Within PBEsol, rhombohedral intermetallic LaNi3 (R-3m) (+0.5% biaxial strain parallel to (0001)) (remark: doubtful) is found to have a density of states within about 0.4 eV of the Fermi level of 0.826 states/eV per atom.
Within MEAM (force field), 2H-SiC (P6_3mc) (+2.4% biaxial strain parallel to (10-10)) is found to have an energy relative to the unstrained cell of 18.48 meV/atom and a mean in-plane stress, positive in tension of 11.46 GPa.
Within PBE+U, hexagonal rubidium tin vanadium oxide RbSn3VO9 (P-6c2) is found to have a formation energy of -1.95 eV per atom.
orthorhombic BC2N (P222_1) was studied in PBEsol (remark: without LO-TO splitting), where its highest zone-center phonon frequency equals 1241 cm⁻¹.
Within PET-OMat-S (machine-learned potential), rhombohedral HfTi3CN3 (R3m) is found to have a formation energy of -1.56 eV per atom.
Within PBEsol, cubic intermetallic Ag2CoBi (Fm-3m) (using the Ag2CoSn cell parameters) (remark: doubtful) is found to have a density of states within about 0.2 eV of the Fermi level of 1.334 states/eV per atom, a mean Fermi velocity of 1.934 10⁵ m/s and a spin polarisation near the Fermi level of -79.99 %.
rhombohedral PbSiAs2 (R3m) was studied in PBE+D3(BJ), where its density of states at the Fermi level equals 0.149 states/eV per atom and its mean Fermi velocity equals 4.476 10⁵ m/s.
Within PBE, hexagonal Ge3Si3N8 (P-6) (-3% biaxial strain parallel to (0001)) is found to have a theoretical band gap of 3.19 eV.
PdCo4 (I4/mmm) was studied in MACE-MPA-0 (machine-learned potential) (remark: without LO-TO splitting), where its highest zone-center phonon frequency equals 217 cm⁻¹.
WMoTe4 (C2/m) (+1.6% uniaxial strain along [001]) was studied in rev-vdW-DF2, where its energy relative to the unstrained cell equals 2.316 meV/atom and its uniaxial stress, positive in tension equals 1.851 GPa.
orthorhombic hafnium titanium selenide Hf3TiSe8 (Pmm2) was studied in PBE, where its shear modulus (Hill average) equals 8.48 GPa, its Young's modulus (Hill average) equals 20.89 GPa, its Poisson's ratio (Hill average) equals 0.232, its longitudinal speed of sound in a polycrystal equals 2.077 km/s and its transverse speed of sound in a polycrystal equals 1.228 km/s.
trigonal cadmium mercury beryllium sulfide CdHgBe2S4 (P3m1) was studied in PBE, where its theoretical smallest direct gap equals 1.125 eV.
Within PBE, TlSe (Fm-3m) (remark: doubtful) is found to have an energy relative to the I4/mcm structure of 19.46 meV/atom.
siderite (FeCO3) (-0.8% biaxial strain parallel to (0001)) was studied in PBEsol, where its lattice constant a equals 4.637 Å, its lattice constant c equals 15.04 Å, its density equals 4.122 g/cm³, its mean distance to the nearest neighbour equals 1.454 Å, its shortest distance from Fe to its first shell of neighbours equals 2.101 Å and its longest distance from Fe to its first shell of neighbours equals 2.101 Å. As measured, unstrained FeCO3 (calcite type, R-3c) has a density of 3.96 g/cm³. As measured, unstrained FeCO3 (siderite, R-3c) has a = 4.72, c = 15.46 Å (about 95% FeCO3).
trigonal intermetallic MnFe2Ni9 (P-3m1) was studied in RPBE (remark: doubtful: it includes the strain energy of another functional's geometry), where its formation energy equals -0.12 eV per atom.
GeSi5N8 (R-3m) (at 6 GPa) was studied in GFN1-xTB (tight binding), where its theoretical smallest direct gap equals 2.412 eV.
cubic V4CN3 (Pm-3m) was studied in GFN1-xTB (tight binding), where its shear modulus (Hill average) equals 87.19 GPa, its Young's modulus (Hill average) equals 225.8 GPa, its elastic constant C11 equals 320.1 GPa, its elastic constant C12 equals 115.1 GPa, its elastic constant C44 equals 78.26 GPa and its Poisson's ratio (Hill average) equals 0.295.
hexagonal tungsten molybdenum oxide WMoO4 (P-6m2) was studied in PBE+D3(BJ), where its formation energy equals -1.90 eV per atom.
orthorhombic strontium palladium gold germanide Sr2PdAu3Ge4 (I2_12_12_1) was studied in PBEsol, where its volume equals 20.6 Å³ per atom.
tetragonal intermetallic Co2NiCu2Al5 (P4mm) was studied in PBEsol, where its net magnetic moment equals 0.07 μB per atom.
Within LAK, HfZr2SnO8 (P-4m2) (remark: doubtful) is found to have a hole mass (harmonic mean over directions) of 1.545 m_e.
Within MACE-MPA-0 (machine-learned potential), orthorhombic lanthanum tantalum oxide La3TaO7 (Cmmm) ((001)-plane biaxial strain: +1%, cell clamped out of plane) is found to have an energy relative to the unstrained cell of 2.678 meV/atom and a mean in-plane stress, positive in tension of 2.698 GPa.
Within PBEsol, tetragonal NiCoGeSi (P4mm) is found to have a mean Fermi velocity of 3.326 10⁵ m/s.
wurtzite InN was studied in PBE, where its lattice constant a equals 3.583 Å, its lattice constant c equals 5.791 Å, its density equals 6.646 g/cm³, its mean distance to the nearest neighbour equals 2.184 Å, its shortest distance from In to its first shell of neighbours equals 2.184 Å and its longest distance from In to its first shell of neighbours equals 2.193 Å. Measurements on it find a = 3.545, c = 5.703 Å (wurtzite, 298 K) and a density of 6.88 g/cm³.
trigonal titanium tungsten aluminum carbide Ti3W3Al2C4 (P-3m1) (-2.25% biaxial strain parallel to (10-10)) was studied in PBE, where its density of states within about 0.4 eV of the Fermi level equals 0.341 states/eV per atom, its energy relative to the unstrained cell equals 17.43 meV/atom and its mean in-plane stress, positive in tension equals -10.44 GPa.
rhombohedral V2Ti3CN4 (R3m) (shear strain of +3.6% between the [0001] and [1-100] directions) was studied in PBE, where its theoretical band gap equals 0.00 eV.
hexagonal AgLa3SiS7 (P6_3) was studied in r2SCAN, where its theoretical smallest direct gap equals 2.395 eV.
TiCo2Al (P4/mmm) was studied in PBE, where its lowest optical phonon at the zone centre (negative if imaginary) equals 188.1 cm⁻¹.
Within GW (G₀W₀@PBEsol), tetragonal GeO2 (I4_1/amd) (using the TiO2 cell parameters) is found to have a theoretical smallest direct gap of 3.747 eV. Experimentally, unstrained GeO2 (rutile, P42/mnm) has a band gap of 4.68 eV (10 K, optical absorption).
orthorhombic Al5B2P7 (Imm2) ((001)-plane biaxial strain: +3%, cell clamped out of plane) was studied in GFN1-xTB (tight binding), where its energy relative to the unstrained cell equals 18.35 meV/atom and its mean in-plane stress, positive in tension equals 4.953 GPa.
trigonal indium gallium aluminum arsenide In3GaAl2As6 (P3m1) was studied in PBEsol, where its volume equals 25.5 Å³ per atom.
YAl3O6 (R3) was studied in r2SCAN+D3(BJ), where its mean electron effective mass equals 0.48 electron masses.